First-principles data

At the LDA level, Cs2AgSb (Cmcm) shows an electron effective mass of 0.41 m_0.

According to rVV10, indium sulfide bromide (Pmn2<sub>1</sub>) (remark: without LO-TO splitting) has a maximum zone-center phonon frequency (no LO-TO splitting) of 287 cm-1.

At the HSE06 level, the potassium actinium tin selenide KAcSn<sub>2</sub>Se<sub>4</sub> (I4/mmm) shows a mass density of 5.637 g/cm³, a ⟨d<sub>NN</sub>⟩ of 3.089 angstrom, an a of 6.216 angstrom, a unit-cell parameter c of 12.50 angstrom and an average distance between Sn and its 6 nearest neighbours of 3.114 angstrom.

According to PBEsol, cesium tin bromide (R-3c) has a volume per atom of 37.9 Å^3/atom.

According to MACE-MPA-0 (machine-learned potential), Mg<sub>2</sub>ZrS<sub>2</sub>O<sub>2</sub> (Cm) has a volume per atom of 18.1 Å^3/atom.

At the PBEsol level, NaBrCl<sub>2</sub> (R-3m) shows an electron effective mass of 0.85 m_0.

According to revTPSS, FeSeS (Pmn2<sub>1</sub>) (shear strain of +2.25% between the [010] and [001] directions) has a strain-induced change in total energy of 3.122 meV atom⁻¹ and a shear stress component of 3.010 GPa.

According to rigid-ion Morse (force field), Sc2TiGeO7 (Cm) (remark: doubtful: the cell and its end members may not have kept one structure) has an energy relative to the composition-weighted average of Sc<sub>2</sub>Ge<sub>2</sub>O<sub>7</sub> and Sc<sub>2</sub>Ti<sub>2</sub>O<sub>7</sub> in their C2/m forms of 0.817 meV atom⁻¹.

At the HSE06 level, the calcium indium chromium fluoride CaInCrF<sub>6</sub> (P312) shows a formation energy of -3.08 eV/atom.

At the PET-MAD-S 1.6 (machine-learned potential) level, the calcium strontium oxide Ca<sub>4</sub>SrO<sub>5</sub> (I4/m) (remark: without LO-TO splitting) shows a maximum zone-center phonon frequency (no LO-TO splitting) of 410 cm-1.

According to PBEsol, Sr<sub>2</sub>Sb<sub>2</sub>O<sub>5</sub> (C2/m) has a calculated minimum vertical band gap of 1.358 eV.

At the LDA level, intermetallic ScZrRh<sub>2</sub> (Fm-3m) shows a lowest zone-center optical phonon frequency (negative if imaginary) of 128.0 cm-1.

According to PBEsol, C<sub>7</sub>Si (R3m) has a volume per atom of 6.8 Å^3/atom.

At the PBEsol level, the cadmium zinc telluride Cd<sub>4</sub>ZnTe<sub>5</sub> (R3m) shows an incompressibility of 42 GPa.

At the PBEsol on HSE06 bands+SOC level, the lithium cadmium nitride Li<sub>4</sub>CdN<sub>2</sub> (R-3m) shows a one-third of the trace of the electron mobility tensor at room temperature of 123.6 cm² V⁻¹ s⁻¹, an electron mobility (⊥ c, 300 K) of 140.9 cm² V⁻¹ s⁻¹, an electron mobility μ<sub>e</sub> in the c direction at room temperature of 89.04 cm² V⁻¹ s⁻¹, a p-type carrier mobility at room temperature (orientational average) of 35.92 cm² V⁻¹ s⁻¹, a basal-plane μ<sub>p</sub> at room temperature of 37.06 cm² V⁻¹ s⁻¹ and a hole mobility along the c axis at room temperature of 33.64 cm² V⁻¹ s⁻¹.

According to PBEsol, InGaAl2Sb4 (Cm) has a hole effective mass (harmonic mean over directions) of 0.082 m_0, a Hill shear modulus of 27.11 GPa, an E<sub>VRH</sub> of 68.95 GPa, a maximum zone-centre vibrational frequency of the computational cell of 310.8 cm-1, a Voigt-Reuss-Hill Poisson ratio ν<sub>VRH</sub> of 0.272 and a Vickers hardness H<sub>V</sub> from an empirical formula of 4.094 GPa.

At the optB88-vdW level, Hf<sub>2</sub>Se<sub>3</sub>Te (P3m1) shows a calculated band-gap energy of 0.00 eV.

At the PBEsol level, YTi2Ge2 (I4/mmm) shows an electrical resistivity at 300 K of 30.3 μΩ·cm.

At the r2SCAN level, calcium peroxide (Immm) shows a longest center-to-vertex distance in the Ca coordination polyhedron of 2.412 angstrom.

At the HSE06 level, AuAg (R-3m) shows a calculated band-gap energy of 0.00 eV.

At the rev-vdW-DF2 level, the cadmium zinc tungsten arsenide CdZn<sub>2</sub>WAs<sub>4</sub> (I-42m) (keeping the MgZn<sub>2</sub>WAs<sub>4</sub> lattice) shows a DOS near E<sub>F</sub> (about ±0.2 eV) of 0.206 states/eV per atom.

According to PBEsol, HfZrO4 (Pmn21) (+3% uniaxial strain along [100], other dimensions held) has a static dielectric constant ε<sub>0</sub> of 30.4. Experiment gives Hf0.5Zr0.5O2 (alloy, mixed orthorhombic/tetragonal) a static permittivity of 36 (298 K, 10 nm ALD film, oxygen-rich (10 s ozone dose), 1 kHz, zero bias, small-signal capacitance).

According to PBEsol, NaH<sub>2</sub>N (Pmmn) has a volume per atom of 9.4 Å^3/atom. In the lab, NaH2N (Fddd) shows a volume of 11.79 Å³/atom (diffraction).

At the r2SCAN level, CuPt-ordered InAlP<sub>2</sub> (R3m) (at a pressure of 6 GPa) shows an a of 3.929 angstrom, a unit-cell parameter c of 19.31 angstrom, a mass density of 3.933 g/cm³, a ⟨d<sub>NN</sub>⟩ of 2.360 angstrom, a smallest first-neighbour distance of aluminum of 2.307 angstrom and a longest center-to-vertex distance in the Al coordination polyhedron of 2.369 angstrom.